First-principles data

Crystal & Symmetry & System & measured & Functional & Remark & Result \\
\hline
Ti2NbTaSi8 & Pmm2 & - & - & revTPSS & - & density of states within about 0.4 eV of the Fermi level 0.375 states/eV per atom \\
V2STe3 & P-3m1 & lattice fixed to that of Mo2STe3 & - & rev-vdW-DF2 & - & density of states within about 0.4 eV of the Fermi level 0.691 states/eV per atom; spin polarisation near the Fermi level -14.23 %; largest spin moment on one atom 0.769 μB \\
NbSeTe & P3m1 & (0001)-plane biaxial strain: -2.4% & - & PBE+D3(BJ) & - & density of states within about 0.4 eV of the Fermi level 0.782 states/eV per atom; energy relative to the unstrained cell 14.26 meV/atom; mean in-plane stress, positive in tension -4.041 GPa \\
HfNb3O8 & Immm & under 3 GPa pressure & - & PBE & - & density of states within about 0.4 eV of the Fermi level 0.542 states/eV per atom \\
delta3-MoN & - & (0001)-plane biaxial strain: -2.4% & - & PBE & - & density of states within about 0.4 eV of the Fermi level 0.438 states/eV per atom; energy relative to the unstrained cell 23.64 meV/atom; mean in-plane stress, positive in tension -15.59 GPa \\
W3SnS4Te4 & P3m1 & - & - & r2SCAN+D3(BJ) & doubtful & density of states within about 0.4 eV of the Fermi level 0.178 states/eV per atom \\
WMoN2 & Pmma & - & - & PBE & doubtful: the cells may differ in a second way, such as a distortion that only some of them made, so their differences needn't come from the stated change & density of states within about 0.4 eV of the Fermi level 0.440 states/eV per atom \\
SnSiC2 & P3m1 & - & - & SCAN & - & density of states within about 0.4 eV of the Fermi level 0.149 states/eV per atom \\
TaMoO4 & P21/c & - & - & PBEsol & - & density of states within about 0.4 eV of the Fermi level 0.454 states/eV per atom \\
TaW5N6 & P-6m2 & - & - & vdW-DF-cx & - & density of states within about 0.4 eV of the Fermi level 0.466 states/eV per atom \\
TaNb2N3 & C2/m & under 15 GPa pressure & - & LDA & - & density of states within about 0.4 eV of the Fermi level 0.379 states/eV per atom \\
Ni & Fm-3m & spins ferromagnetic & Ni (Fm-3m): ordered moment 0.6 μB (for Ni, reduced to saturation at 0 K) & MS2 & - & density of states within about 0.4 eV of the Fermi level 1.031 states/eV per atom; spin polarisation near the Fermi level -70.81 %; largest spin moment on one atom 0.865 μB \\